DFT results

[DFT (PBEsol)] defect chalcopyrite Al2ZnTe4: calculated smallest direct gap = 1.68 eV
[hybrid DFT (HSE06)] Lu2SiI2 (R-3m): calculated smallest direct gap = 1.02 eV
[r²SCAN+rVV10] orthorhombic LaBSe3 (Pna2_1): calculated smallest direct gap = 2.29 eV
[hybrid DFT (HSE06)] monoclinic ordered Mg0.5Zn0.5O (C2/m): calculated smallest direct gap = 4.80 eV [observed: Mg0.5Zn0.5O (alloy, P63mc): band gap = 4.5 eV (film)]
[r²SCAN+rVV10] triclinic CsSb2Se4 (P-1): calculated smallest direct gap = 1.56 eV
[hybrid DFT (HSE06)] orthorhombic LiSbO3 (Pnna): calculated smallest direct gap = 4.24 eV
[DFT (r2SCAN)] monoclinic calcium gallium aluminum oxide (CaGaAlO4) (P2_1/m): calculated smallest direct gap = 4.75 eV
[HSE06+D3] KLiNb2O6 (R3): calculated smallest direct gap = 4.44 eV, density = 4.55 g cm⁻³, formation energy ΔEcp relative to the most competing phases = 68 meV atom⁻¹
[hybrid DFT (HSE06)] YBiV2O8 (I-4m2): calculated smallest direct gap = 4.38 eV [observed: Bi0.5Y0.5VO4 (alloy, I41/amd): band gap = 2.7 eV (diffuse reflectance onset)]
[hybrid DFT (HSE06)] trigonal calcium iodide (CaI2) (P-3m1): calculated smallest direct gap = 5.20 eV
[hybrid DFT (HSE06)] dolomite-type MgSnB2O6: calculated smallest direct gap = 5.93 eV
[hybrid DFT (HSE06)] cubic Hg3Te2Cl2 (I2_13): calculated smallest direct gap = 2.87 eV [observed: smallest direct gap = 2.82 eV (295 K, absorption edge)]